Computed values

Crystal; Symmetry; Case; Method; Remark; Result; experimental value
InAg3O2; Cmce; -1% biaxial strain in the (100) plane; PBEsol; -; electronic DOS in a window of about ±0.4 eV centered on the Fermi energy 0.115 states/eV per atom; -
zinc blende AlP; F-43m; -; MACE-MPA-0 (machine-learned potential); -; volume 20.7 Å³/atom; -
YMn3V3Ge6; P6mm; -; PET-OMat-S (machine-learned potential); -; volume 15.0 Å³/atom; -
O10 Sb2 Ta1 V1; Amm2; -; PBEsol; -; maximum distance from Sb to its first-shell neighbors 2.004 Å; -
C6 Ta5 Zr1; P2/m; (001) in-plane biaxial strain of -2%; PBEsol; -; "maximum distance from Ta to its first-shell neighbors 2.228 Å; out-of-plane strain normal to (001) 1.424 %"; -
As1 Na1 Se1 Te1; P3m1; -; HSE06@PBE; -; theoretical Eg 0.86 eV; -
O6 Sn1 Ti2; C222; -; SevenNet-0+D3(BJ) (machine-learned potential); -; volume 21.1 Å³/atom; -
fcc Pd; -; -; PET-OMAD-S (machine-learned potential); -; volume 14.5 Å³/atom; volume = 14.75 Å³/atom (diffraction)
InGaAlAs3; P3m1; -; LDA; -; "isotropic shear modulus μ (Hill approximation) 36.74 GPa; VRH-averaged elastic modulus E 93.34 GPa; c11 122.8 GPa; c12 43.39 GPa; c13 35.78 GPa; c33 134.4 GPa"; -
Ba1 Bi1 Na1 O6 Zr1; F-43m; -; HSE06@PBE; -; theoretical Eg 2.77 eV; -
L21 AuAgZn2; -; -; PET-MAD-S 1.6 (machine-learned potential); without LO-TO splitting; highest Γ-point phonon frequency 145 cm^-1; -
Hf1 O4 Zr1; P-4m2; uniaxial ε_[001] = +3%, ε⊥ = 0; WC; -; effective mass of electrons 0.95 m₀; -